HSE06 predicts that orthorhombic LaCuS2 in Pmma has a computed band gap of 1.0 eV. r2SCAN predicts that rhombohedral Cu3S2Se in R3m has a computed band gap of 0.0 eV. r2SCAN predicts that cubic Laves phase TaCr2 (under uniaxial strain of +2% in the [111] direction) has a computed band gap of 0.0 eV. DD-RSH-CAM predicts that tetragonal ZnInAlTe4 in I-4 has a computed band gap of 2.1 eV. r2SCAN predicts that hexagonal K3BO3 in P6_3/m has a computed band gap of 1.8 eV. HSE12s predicts that tetragonal BaAu2In2 in I4/mmm has a computed band gap of 0.0 eV. vdW-DF-cx gives MgLaZn2Ge2 in P-3m1 a computed band gap of 0.0 eV. HISS predicts that monoclinic Sr4Au2AsP in P2/m (constrained to the Ba4Au2AsP lattice) has a computed band gap of 1.3 eV. r2SCAN predicts that pyrochlore Lu2V2O7 (under uniaxial strain of -2.4% in the [110] direction) has a computed band gap of 0.0 eV. In experiments on unstrained CdS (P63mc), the band gap is 2.42 eV. HSE06 predicts that wurtzite cadmium sulfide in P6_3mc (under uniaxial strain of +2% in the [0001] direction) has a computed band gap of 2.2 eV. HSE06 gives hexagonal Ti3MgN2 in P6_3/mmc a computed band gap of 0.0 eV. evGW@r2SCAN predicts that orthorhombic Y2WN4 in Fddd (constrained to the La2WN4 lattice) has a computed band gap of 2.4 eV.